| Compound | Symmetry | System | observed | Method | Remark | Result |
|---|---|---|---|---|---|---|
| LaIr2Ge7 | Cmmm, no. 65 | - | - | r²SCAN | - | average volume per atom 20.0 Å³/atom |
| Ni3In2Sb | P-6m2, no. 187 | - | - | r²SCAN | - | mass density 8.56 g/cm³; cohesive energy of the solid 3.79 eV/atom; N(E_F) 0.36 per eV per atom |
| BaMg2Sb2 | P-3m1 | element: Sb | - | r2SCAN+rVV10, harmonic | - | lowest optical phonon frequency ω_opt(Γ) in r2SCAN (< 0 if imaginary) 73 1/cm; r2SCAN maximum zone-center phonon frequency without the nonanalytic correction 246 1/cm; lowest phonon frequency at cell-doubling wave vectors from r2SCAN (negative values denote imaginary modes) 43 1/cm; largest imaginary phonon frequency (r2SCAN, given as negative, 0 if none) 0 1/cm; r²SCAN maximum phonon frequency ω_max 269 1/cm; first moment of the normalized r2SCAN phonon density of states 141 1/cm |
| hexagonal Li3Sb | - | - | band gap = 1.0 eV (hexagonal, n-type) | r2SCAN+D4 | - | calculated band gap E_g 0.00 eV |
| β-SnS | Cmcm, no. 63 | - | SnS (orthorhombic, Pnma): density = 5.08 g/cm³ | rev-vdW-DF2 | - | mass density 5.19 g/cm³; E_hull (compound itself excluded from the hull) 14 meV atom⁻¹ |
| Sc2TiN3 | P-3m1 | wavelength: 633, thickness: 10 | - | PBEsol, for the best-conducting or the mean polarisation | above a zero of ε1 at 1.54 eV that is too damped to count | energy of the lowest-lying plasmon mode for the most conducting or the mean polarization 13.10 eV |
| SrTe | P63/mmc, no. 194 | - | SrTe (Fm-3m): refractive index = 2.408 (at 589 nm) | an independent-particle absorption spectrum (r2SCAN, shifted to HSE06's gap) | - | birefringence (λ = 589 nm) 0.026; index of refraction n for 589 nm light 2.45; calculated energy of the absorption threshold above the fundamental gap 0.60 eV |
| TlLaO2 | R-3m | - | - | r²SCAN | - | ΔE_f -2.44 eV/atom |
| In3OBr | R3m, no. 160 | - | - | r²SCAN | - | ΔE_f -0.62 eV/atom |
| chalcopyrite ZnGeP2 | I-42d | - | smallest direct gap = 2.37 eV (chalcopyrite, 300 K, A transition, pseudodirect material), density = 4.17 g/cm³ (chalcopyrite) | HSE06 | - | calculated minimum direct band gap 2.06 eV; mass density 4.13 g/cm³; E_hull (compound itself excluded from the hull) -36 meV atom⁻¹ |
| Ca2ZnH6 | Fm-3m, no. 225 | - | - | r²SCAN | - | mass density 2.80 g/cm³; cohesive energy of the solid 2.56 eV/atom |
| Na2(NO3)(OH) | P1, no. 1 | - | - | r2SCAN+rVV10 | - | calculated band gap E_g 2.67 eV |
| SiS2-type BeI2 | - | - | - | r2SCAN+rVV10, averaged at 300 K | - | ⟨m_h*⟩ 1.96 m_e |
| SeS2 | P-3m1, no. 164 | - | - | r2SCAN+D4, averaged at 300 K | - | ⟨m_h*⟩ 0.69 m_e |
| GaSiSe3 | R-3 | - | - | HSE06+D3 | - | calculated minimum direct band gap 2.13 eV; mass density 5.14 g/cm³; E_hull (compound itself excluded from the hull) 36 meV atom⁻¹ |
| SiI2 | P-3m1, no. 164 | - | - | HSE06 | - | calculated minimum direct band gap 2.19 eV |
| Ca2SnGeTe4 | Cm | - | - | HSE06 | - | calculated band gap E_g 1.06 eV |
| URh6Si4 | P-6m2, no. 187 | - | - | r²SCAN | - | mass density 10.10 g/cm³; cohesive energy of the solid 6.12 eV/atom; N(E_F) 0.33 per eV per atom |
| SrRu2Sn2 | I4/mmm, no. 139 | - | - | PBEsol | - | total magnetic moment per atom 0.00 Bohr magnetons per atom |
| Pb2MgMoO6 | R3 | - | - | HSE06 | - | calculated minimum direct band gap 3.18 eV |
| PbPd(CN)4 | P2/c | - | - | r2SCAN, of the electrons alone | - | optical anisotropy Δn 0.252; optical refractive index 1.888 |
| NaLiNb2O6 | R3, no. 146 | - | - | r²SCAN | - | static k value 33.9 |
| K2Rh3S6 | P-31m, no. 162 | - | - | r²SCAN | - | average volume per atom 21.7 Å³/atom |
| PtSnS | Pca21, no. 29 | - | - | r2SCAN+rVV10 | - | electron effective mass 0.25 m_e |
| alpha-LiAlO2 | - | - | LiAlO2 (P41212): volume = 10.43 Å³/atom (345 K, diffraction) | r2SCANh | - | average volume per atom 7.9 Å³/atom |
| CsHg2 | Imma, no. 74 | - | - | PBEsol | - | mass density 8.36 g/cm³; N(E_F) 0.65 per eV per atom |
| RbNa2Ag3As2 | R-3m | - | - | r2SCAN+rVV10 | - | calculated Kane parameter E_p for the transition across the lowest direct bandgap 3.99 eV; calculated energy of the absorption threshold above the fundamental gap 0.03 eV |
| Rb2TeSe2 | Cmc21 | - | - | HSE06 | - | calculated band gap E_g 1.47 eV |
| Li2IrSi3 | P63/mmc | - | - | r²SCAN | - | optical transmission window width above the lowest-energy plasmon 0.00 eV; width of the photon-energy interval showing hyperbolic behaviour 0.00 eV; chroma C* 3; lightness index L* 74; color coordinate a* -3; CIE 1976 colour parameter b* 0.00 |
| CaAgAsO4 | Cmcm, no. 63 | - | - | r²SCAN | - | largest principal effective mass of holes 7.16 m_e; vertical energy spacing from the valence band edge to the next band below 0.00 eV; minimum CB to CB+1 separation ΔE_min around the CBM 2.81 eV; minimum VB1–VB2 splitting over states near the VBM 0.00 eV; absolute CBM offset between spin channels 0.00 eV; abs(E_v↑ − E_v↓) 0.00 eV |
| KPbBr3 | R-3, no. 148 | - | - | r2SCAN+rVV10 | - | average volume per atom 37.8 Å³/atom |
| YAgSn | P63mc | - | - | r2SCAN, from the optical spectrum | - | Drude plasma energy ħω_p 1.81 eV |